With r2SCAN, we obtain for YV2Ga2 (space group I4/mmm, #139) (at 15 GPa) a volume of 15.7 Å³ per atom.

Calculations on Li2PdH4 (space group I4/mmm) with LDA+SOC yield an electron effective mass of 0.33 electron masses.

With PET-OMat-S (machine-learned potential), we obtain for ordered SrBa0.5Ca0.5MgPAs (space group Cm, #8) a shear modulus (Hill average) of 23.70 GPa, a Young's modulus (Hill average) of 59.37 GPa, a highest zone-centre vibration of the computed cell of 315.5 cm⁻¹, a Poisson's ratio (Hill average) of 0.253, a longitudinal speed of sound in a polycrystal of 4.476 km/s and a transverse speed of sound in a polycrystal of 2.575 km/s.

With r2SCAN, we obtain for YScGe2O7 (space group C2, #5) (-0.8% biaxial strain in the (001) plane) (remark: without LO-TO splitting) a highest zone-center phonon of 923 cm⁻¹.

Calculations on LuSeF (space group Cmcm, #63) with HSE06 yield a lattice constant a of 5.510 Å, a lattice constant b of 11.36 Å, a lattice constant c of 4.020 Å, a density of 7.204 g/cm³, a mean distance to the nearest neighbour of 2.420 Å and a mean distance from Lu to its 3 nearest neighbours of 2.267 Å.

Calculations on TaFeRh2 (space group P4/mmm) with PBEsol yield a density of states within about 0.2 eV of the Fermi level of 0.835 states/eV per atom, a mean Fermi velocity of 3.713 10⁵ m/s, a spin polarisation near the Fermi level of -3.24 %, a shear modulus (Hill average) of 133.4 GPa, a Young's modulus (Hill average) of 337.6 GPa and an elastic constant C11 of 329.9 GPa.

With BEEF-vdW, we obtain for V3CN2 (space group Immm, #71) a volume of 8.9 Å³ per atom.

Calculations on TaPt (space group P4/nmm, #129) (+3% biaxial strain in the (100) plane, other dimensions held) with PBEsol yield a lowest optical phonon at the zone centre (negative if imaginary) of 97.87 cm⁻¹.

With r2SCAN, we obtain for ordered In0.5Al1.5NAs (space group P3m1, #156) (+2.4% shear strain between [1-100] and [11-20]) a mean distance to the nearest neighbour of 2.150 Å, a shortest distance from N to its first shell of neighbours of 1.877 Å and a longest distance from N to its first shell of neighbours of 2.227 Å.

With r2SCAN, we obtain for ordered Ga0.2Al0.8As0.8P0.2 (space group I-4m2, #119) a calculated smallest direct gap of 1.790 eV.

Calculations on InGaSe2Te (space group Cm) (-1.5% biaxial strain in the (001) plane) with optB88-vdW yield a calculated band gap of 0.00 eV.

Calculations on Cd6Si2N (space group Fm-3m, #225) with LAK (remark: doubtful: it includes the strain energy of another functional's geometry) yield a formation energy of 0.50 eV per atom.

Calculations on PdIrGe (space group P4/nmm, #129) with HSE12s+SOC yield a density of states within about 0.2 eV of the Fermi level of 0.480 states/eV per atom.

Calculations on CuAgSe4O10 (space group P-1, #2) with rVV10 (remark: without LO-TO splitting) yield a highest zone-center phonon of 758 cm⁻¹.

With r2SCAN, we obtain for tetragonal SrTiO3 (space group I4/mcm) (remark: without LO-TO splitting) a highest zone-center phonon of 835 cm⁻¹. Experimentally, SrTiO3 (cubic perovskite, Pm-3m) has a highest zone-centre phonon of 546 cm⁻¹ (earlier experimental reports).

Calculations on NaMgBN2 (space group I-4m2, #119) with PBEsol on HSE06 bands with spin–orbit coupling yield an electron mobility at 300 K (mean over directions) of 66.96 cm²/(V s), an electron mobility at 300 K (in the basal plane) of 70.29 cm²/(V s) and an electron mobility at 300 K (along c) of 60.31 cm²/(V s).

Calculations on Ba2Mg2O2SeTe (space group P3m1) with optB88-vdW (remark: doubtful: it includes the strain energy of another functional's geometry) yield a formation energy of -2.24 eV per atom.

Calculations on ZrNb2Mo (space group P4/mmm, #123) with PBEsol yield a phonon-limited resistivity at 300 K of 21.8 μΩ cm.

Calculations on Ta2TiSi2C5 (space group P3m1, #156) (-4.5% biaxial strain in the (11-20) plane, other dimensions held) with PBEsol (remark: without LO-TO splitting) yield a highest zone-center phonon of 870 cm⁻¹.

Calculations on RuN2 (space group Pnnm, #58) (at 6 GPa) with PBEsol (remark: without LO-TO splitting) yield a highest zone-center phonon of 1031 cm⁻¹.

With r2SCAN, we obtain for NbMo4 (space group R-3m, #166) a volume of 16.0 Å³ per atom.

Calculations on Heusler MnPd2In (+1.5% biaxial strain in the (001) plane) with LDA yield a density of states within about 0.2 eV of the Fermi level of 0.530 states/eV per atom, a mean Fermi velocity of 5.958 10⁵ m/s, a spin polarisation near the Fermi level of -29.40 %, a largest spin moment on one atom of 3.664 μB, an energy relative to the unstrained cell of 0.863 meV/atom and a mean in-plane stress, positive in tension of 0.416 GPa. As measured, unstrained MnPd2In (cubic, Fm-3m) has an ordered moment of 4.3 μB (for Mn, 4.2 K).

Calculations on Cu2PtIn (space group I4/mmm, #139) (on the lattice of Rh2PtIn) with PBEsol yield a density of states within about 0.2 eV of the Fermi level of 0.359 states/eV per atom, a mean Fermi velocity of 9.737 10⁵ m/s, a Drude plasma energy (mean over directions) of 7.673 eV, a Drude plasma energy (in the basal plane) of 7.660 eV, a resistivity times mean free path, ρλ (mean over directions) of 8.253 10⁻¹⁶ Ω m² and a resistivity times mean free path, ρλ (in the basal plane) of 8.520 10⁻¹⁶ Ω m².

With HSE06, we obtain for Ta3Ni (space group Pm-3n, #223) a volume of 16.3 Å³ per atom.

With PET-OMAD-S (machine-learned potential), we obtain for HfTaB4 (space group P6/mmm, #191) (remark: without LO-TO splitting) a highest zone-center phonon of 768 cm⁻¹.

With r2SCAN, we obtain for Co7Ga (space group Fm-3m, #225) a lattice constant a of 7.100 Å, a density of 8.952 g/cm³ and a mean distance to the nearest neighbour of 2.510 Å.

With PBEsol+U, we obtain for K2Na2MgZn3P4 (space group Fmm2) (+3% uniaxial strain along [100], other dimensions held) an energy relative to the unstrained cell of 4.696 meV/atom and a uniaxial stress, positive in tension of 2.496 GPa.

Calculations on YHg2 (space group P6/mmm, #191) with HSE06 (remark: without LO-TO splitting) yield a highest zone-center phonon of 135 cm⁻¹.

With LDA, we obtain for ZnIn3PTe4 (space group P1) a volume of 30.4 Å³ per atom.

With HISS, we obtain for Cu2CdSnS2Se2 (space group Fmm2, #42) a calculated band gap of 1.48 eV.

Calculations on Cr7Ir (space group I4/mmm, #139) with AM05 (remark: doubtful) yield a density of states within about 0.2 eV of the Fermi level of 0.921 states/eV per atom, a spin polarisation near the Fermi level of 60.60 % and a largest spin moment on one atom of 1.673 μB.

Calculations on MgCdZn5S7 (space group R3m, #160) with r2SCAN yield a volume of 20.8 Å³ per atom.